Computed values

r2SCAN+D4 predicts that monoclinic Hg$_{4}$SF$_{2}$ (C2) has a formation energy per atom of -0.80 eV/atom.
r2SCAN predicts that Mn2FeGe3 (Cmmm) has a formation energy per atom of -0.08 eV/atom.
r2SCAN predicts that orthorhombic Fr$_{3}$AuSn$_{4}$ (Imm2) has a formation energy per atom of -0.35 eV/atom.
r2SCAN predicts that ThCo3B2 (P6/mmm) has a formation energy per atom of -0.36 eV/atom.
r2SCAN+U gives K2Y2FeO5 (P1) a formation energy per atom of -2.74 eV/atom.
PBE gives CeFeO$_{3}$ orthoferrite a formation energy per atom of -2.41 eV/atom.
PBE predicts that rhombohedral silver metavanadate (R32) has a formation energy per atom of -1.65 eV/atom.
r2SCAN+rVV10 predicts that cubic Ni$_{2}$VGa (Fm$\bar{3}$m) has a formation energy per atom of -0.31 eV/atom.
r2SCAN predicts that orthorhombic sodium triniobate (Pmmn) has a formation energy per atom of -2.82 eV/atom.
PBE gives orthorhombic EuMgF$_{4}$ (Cmc2$_{1}$) a formation energy per atom of -3.62 eV/atom.
r2SCAN gives Cu₂Ga₄NdZn₂ (P4/mmm, tetragonal) a formation energy per atom of -0.28 eV/atom.
r2SCAN gives CsCu4Se3 (P4/mmm) a formation energy per atom of -0.46 eV/atom.
r2SCAN predicts that CaCu5-type GdFe$_{5}$ has a formation energy per atom of 0.00 eV/atom.
r2SCAN+U gives rhombohedral potassium metavanadate (R$\bar{3}$) a formation energy per atom of -2.31 eV/atom. Experiment gives KVO3 (orthorhombic, Pbcm) a formation enthalpy of -1170 kJ/mol.
r2SCAN+U predicts that VWO4 (I41md) has a formation energy per atom of -2.31 eV/atom.
r2SCAN+rVV10 gives hexagonal sodium diselenide (P6$_{3}$/mmc) a formation energy per atom of -1.00 eV/atom. Experiment gives it a formation enthalpy of -193.9 kJ/mol for NaSe (reaction calorimetry in liquid ammonia).
r2SCAN gives SrCuSi (P63/mmc) a formation energy per atom of -0.38 eV/atom.
r2SCAN+rVV10 predicts that monoclinic Sn$_{3}$Se$_{2}$Br$_{2}$ (C2/m) has a formation energy per atom of -0.59 eV/atom.
PBE0 predicts that triclinic BiSbF$_{6}$ (P1) has a formation energy per atom of -2.40 eV/atom.
PBE predicts that GdRhIn (P-62m) has a formation energy per atom of -0.73 eV/atom.
r2SCAN gives CsTl3F4 (Pmc21) a formation energy per atom of -2.11 eV/atom.
r2SCAN gives Zr3Co3Ga3H2 (P-62m) a formation energy per atom of -0.52 eV/atom.
r2SCAN predicts that BaZnSi (P4/nmm) has a formation energy per atom of -0.41 eV/atom.
PBE gives cubic BaAu (Pm$\bar{3}$m) a formation energy per atom of -0.71 eV/atom.
r2SCAN+U gives ZnNiMnO4 (Imma) a formation energy per atom of -1.69 eV/atom.
r2SCAN gives hexagonal TaB$_{3}$ (P$\bar{6}$2m) a formation energy per atom of -0.20 eV/atom.
r2SCAN predicts that monoclinic LiSrGaAs$_{2}$ (P2/m) has a formation energy per atom of -0.95 eV/atom.
r2SCAN predicts that tetragonal AlRuO$_{4}$ (I4$_{1}$md) has a formation energy per atom of -1.99 eV/atom.
r2SCAN predicts that tetragonal MnRuSb (P4/nmm) has a formation energy per atom of -0.24 eV/atom.
r2SCAN predicts that tetragonal YIr$_{4}$B$_{4}$ (P4$_{2}$/nmc) (without spin polarization) has a formation energy per atom of -0.55 eV/atom.
r2SCAN predicts that NaCu4Te2Se (R3m) has a formation energy per atom of -0.26 eV/atom.
r2SCAN gives Ru2SiB2 (I4/mmm) a formation energy per atom of -0.46 eV/atom.